beta-strontium disilicide was studied in MACE-MPA-0 (machine-learned potential), where its enthalpy of formation equals -0.36 eV atom⁻¹. Experimentally, it has a formation enthalpy of -120.9 kJ/mol (298 K, Knudsen effusion mass spectrometry and weight loss).

The (10-10) surface plane of Mg-Ag compound MgAg (No. 166) (film 5.2 angstroms in thickness) was studied in LDA (remark: doubtful), where its average DOS within approximately ±0.2 eV of the Fermi level equals 0.431 states/eV per atom.

Within HSE06, the (110) surface plane of LiH (lithium hydride) (No. 225) (film 14.2 angstroms in thickness) is found to have an IP of 5.01 eV.

Within PBEsol, a neutral Lu-site vacancy (VLu) in Lu-Pd-Pb compound Lu2Pd2Pb (No. 127) (30-atom host supercell) is found to have an average DOS within approximately ±0.4 eV of the Fermi level of 0.506 states/eV per atom.

Within PBEsol, the (0001) surface plane of Ti (titanium) (No. 191) (film 9.3 angstroms in thickness) is found to have a vacuum work function of 3.38 eV. In the lab, Ti (hcp, P63/mmc) shows a work function of 4.45 eV ((0001) face).

Within PBEsol, a neutral Si vacancy (site 2 of 2) in GeSi3O8 (C2) (24-atom cell) is found to have a computed width of the largest electronic gap close to EF of 2.513 eV and a computed energy of the lowest unoccupied state relative to the highest occupied state of 0.904 eV.

the B1 cadmium selenide (001) surface (film 14.3 angstroms in thickness) was studied in PBE, where its computed band gap Eg equals 0.00 eV. As measured, bulk CdSe (α, P63mc) has a band gap of 1.74 eV (298 K).

The (110) surface plane of ruthenium nickel germanide (RuNiGe2) (No. 123) (film 4.3 angstroms in thickness) was studied in PBEsol, where its average distance from each atom to its closest neighbor equals 2.497 angstrom, its height difference between the highest and lowest nuclei in the film equals 2.299 angstrom and its shortest interatomic distance d_min equals 2.473 angstrom.

Within optB86b-vdW, scandium aluminum indium nitride (Sc3AlIn2N6) (No. 8) is found to have a computed band gap Eg of 1.40 eV.

A neutral C-site vacancy (v_C) in vanadium aluminum carbide MAX phase (No. 194) (32-atom host supercell) was studied in PBEsol, where its average DOS within approximately ±0.4 eV of the Fermi level equals 0.611 states/eV per atom.

The (010) surface of TiIrSi2 (Pmc21) (9.3 Å film) was studied in PBEsol, where its average distance from each atom to its closest neighbor equals 2.390 angstrom, its height difference between the highest and lowest nuclei in the film equals 8.771 angstrom and its shortest interatomic distance d_min equals 2.303 angstrom.

Within PET-MAD-S 1.6 (machine-learned potential), the In-W compound In3W (No. 225) is found to have a highest Gamma-point phonon wavenumber of the calculated cell of 128.1 cm-1.